First-principles data

With rMS-RPBEl, we obtain for In2TlAl2Sb5 (Imm2, no. 44) (1.5 GPa) an average volume per atom of 32.6 Å³ per atom. With LDA, we obtain for In7N3Sb4 (R3) an average volume per atom of 23.8 Å³ per atom. Calculations on AgZr (P-3m1, no. 164) with TM yield an average volume per atom of 19.8 Å³ per atom. In experiments on AgZr (P4/nmm), the volume is 19.85 Å³/atom (diffraction). Calculations on Mg2CdZnS4 (Amm2, no. 38) with LDA yield an average volume per atom of 21.6 Å³ per atom.